C16H6N4O4 (P21): theory against experiment

Volume. Calculations give 10.39 Å³/atom with PET-OMAD-S+D3(BJ) (machine-learned potential), 10.56 Å³/atom with rVV10, 10.89 Å³/atom with HSE06+D3(BJ), 10.54 Å³/atom with r2SCAN+D3(BJ) and 10.4 Å³/atom with r2SCAN+rVV10. In the lab it is 10.83 Å³/atom (100 K, diffraction).